Simulation summary

According to DFT (PBEsol), Ba2Fe2OS2F2 (space group #139) (-2.4% uniaxial deformation along [001]) has a V/N of 17.1 Å³ per atom. As measured, unstrained Ba2Fe2OS2F2 (I4/mmm) has a volume of 18.03 Å³/atom (diffraction).

According to DFT (PBEsol), CoO (space group #166) has a formation energy of -0.67 eV/atom. Experimentally, CoO (cubic, Fm-3m) has a formation enthalpy of -237.9 kJ/mol (298.15 K).

According to DFT (PBE), RuGa (space group #221) (lattice parameters set to RuSi values) has a density of states N(E) averaged over approximately E_F ± 0.2 eV of 0.808 states/eV per atom and an average v_F of 5.181 10⁵ m/s.

According to DFT (PBEsol), GeScBiTe4 (space group I-4m2) (+3% uniaxial strain along [001]) has a strain energy E_s of 8.400 meV atom⁻¹ and a uniaxial stress (tension positive) of 2.733 GPa.